Calculated properties

| compound | space group | case | experimental value | theory | remark | calculated band gap [eV] |
|---|---|---|---|---|---|---|
| Ge2Sc2Se5 | P-3m1 | - | - | HSE06 | - | 1.20 |
| ZrSi2N4 | R3m | +3.6% biaxial strain in the (0001) plane, other dimensions held | - | r²SCAN | - | 2.36 |
| rutile tin(IV) oxide | P4₂/mnm, No. 136 | +2.4% biaxial (110) strain at constant perpendicular cell length | unstrained SnO2 (P42/mnm): band gap 3.5 eV (approximate) | WC | doubtful: the gap is so narrow that the bands may be crossed or inverted | 0.03 |
| WGa2B2 | Imm2 | -0.8% biaxial strain in the (100) plane | - | PBE | - | 0.00 |
| MnNiCl₂Br₂ | C2/m, No. 12 | - | - | LDA | - | 0.00 |
| Cs₄InNbBr₁₂ | R-3m, No. 166 | -0.8% strain applied along the [11-20] axis | - | HSE06@PBE | - | 2.02 |
| ordered Sn₀.₂₅Ge₀.₂₅Si₀.₅O₂ | C2, No. 5 | - | - | GW (G₀W₀@PBE) | - | 6.27 |
| SnWO₅ | I4mm, No. 107 | - | - | B3LYP | - | 3.83 |
| ordered Cd₀.₅Zn₀.₅S | P-4m2, No. 115 | ε_biax = -3% in the (001) plane | - | HSE06 | - | 2.10 |
| ScInAlN₃ | P3m1, No. 156 | ε_biax = +2% in the (0001) plane | - | PBEsol | - | 1.64 |
| SnSeTe | P6₃mc, No. 186 | - | - | PBE+D3(BJ) | - | 0.00 |
| cubic barium difluoride | - | - | band gap 10.5 eV | HSE06 | - | 8.74 |
| ordered Hf₀.₂₅Ti₀.₇₅Si₀.₅Ge₀.₅ | Pm, No. 6 | +1% strain applied along the [100] axis | - | r²SCAN | - | 0.00 |
| rock-salt muriate of potash | Fm-3m, No. 225 | external pressure of 8 GPa | KCl (Fm-3m) at ambient pressure: band gap 8.7 eV | HSE06 | - | 7.44 |
| Au5Sn | R32 | - | band gap 0 eV (a metal, no gap) | rSCAN | - | 0.00 |
| 3R-molybdenum(IV) telluride | R3m, No. 160 | - | MoTe2 (P63/mmc): band gap 1.0 eV (single crystal, resistivity versus temperature) | rev-vdW-DF2 | - | 0.69 |
| AlBN2 | P3m1 | - | - | GW (G₀W₀@LDA) | - | 5.75 |
| Mg2InSbO2 | I4/mmm | at 4 GPa | - | PBEsol | - | 0.00 |
| HfPtS₄ | P2/m, No. 10 | ε_biax = +0.8% in the (100) plane | - | GW (G₀W₀@LDA) | doubtful: the step to a band edge, which was taken from another method's bands, may not hold here | 1.27 |
| ordered Sc₀.₅Al₀.₅N | P4/mmm, No. 123 | ε_biax = +3% in the (100) plane | - | GW (G₀W₀@PBE) | - | 1.63 |
| BiSbTe3 | - | sheet | - | HSE06@PBE | - | 1.20 |
| cubic barium metatitanate | - | - | band gap 3.41 eV (thermal gap from high-temperature equilibrium conductivity (above 600 C), conductivity minimum vs PO2) | HSE03 | - | 2.88 |
| wurtzite AlN | P63mc | - | band gap 5.9 eV (wurtzite, 300 K) | GLLB-SC | - | 6.45 |
| TiSi₂O₆ | C2, No. 5 | +2% strain applied along the [010] axis | - | r²SCAN | - | 4.77 |